{"formula": "TlLa₂H₂", "sg": "I4/mmm", "xc": "DFT (r2SCAN)", "ρ(300 K) [μΩ-cm]": 54.1}
{"formula": "Cu₂KAsS₄", "sg": "I4̄2m", "xc": "DFT (r2SCAN)", "formation energy per atom [eV/atom]": -0.46}
{"formula": "CuMgGe", "sg": "P4/nmm", "xc": "phonons alone in r2SCAN, at 300 K", "r2SCAN electron mean free path at 300 K [nm]": 14.8}
{"formula": "Au2BrCl", "sg": "Cmm2", "xc": "r2SCAN+rVV10", "volume per atom [A^3/atom]": 26.0}
{"formula": "Ga₃Er", "sg": "Pm3̄m", "xc": "a learned potential, quasi-harmonic to first order, on a structure that the potential relaxed and DFT didn't", "average linear thermal expansion coefficient at 300 K (machine-learning potential) [ppm/°C]": 16.3, "mean α_L (ML potential, 300–1000 K) [ppm/°C]": 16.7, "Grüneisen γ (300 K, ML potential)": 1.68, "MLIP-predicted isochoric thermal pressure coefficient at 300 K [MPa/K]": 3.60, "axial thermal expansivity along a at T = 300 K using a machine-learned force field [ppm/°C]": 16.3, "linear thermal expansion coefficient along the b axis at 300 K from a machine-learned potential [ppm/°C]": 16.3}
{"formula": "RuHg3", "sg": "Pm-3m", "xc": "DFT (r2SCAN)", "volume per atom [A^3/atom]": 18.6}
{"formula": "NiO", "sg": "Fm3̄m", "lab value": "highest zone-centre phonon = 399 cm⁻¹ (at room temperature, by infrared reflectivity, on a single crystal)", "xc": "PBEsol, harmonic", "softest optical mode frequency at q = 0 in GGA-PBEsol (negative if unstable) [cm^-1]": 323, "ω_max(Γ) (PBEsol, no NAC) [cm^-1]": 373, "lowest cell-doubling zone-boundary phonon frequency from PBEsol (imaginary frequencies given as negative) [cm^-1]": 163, "PBEsol frequency of the most unstable phonon mode (negative, or 0 if no mode is unstable) [cm^-1]": 0, "maximum phonon frequency (PBEsol) [cm^-1]": 439, "centroid of the PBEsol phonon density of states [cm^-1]": 280}
{"formula": "PdIrLi₂", "sg": "R3̄m", "xc": "DFT (r2SCAN)", "phonon contribution to the resistivity at T = 300 K along the best-conducting axis [μΩ-cm]": 5.63, "ratio of the resistivity along the least conductive direction to that along the most conductive": 54.13, "Ziman resistivity ρ_e-ph at T = 77 K (r²SCAN) [μΩ-cm]": 1.52, "r2SCAN phonon-limited TCR at 300 K [% per K]": 0.355, "Drude relaxation time at 300 K (r2SCAN) [fs]": 14.4, "plasma energy ħω_p (r2SCAN) [eV]": 6.38}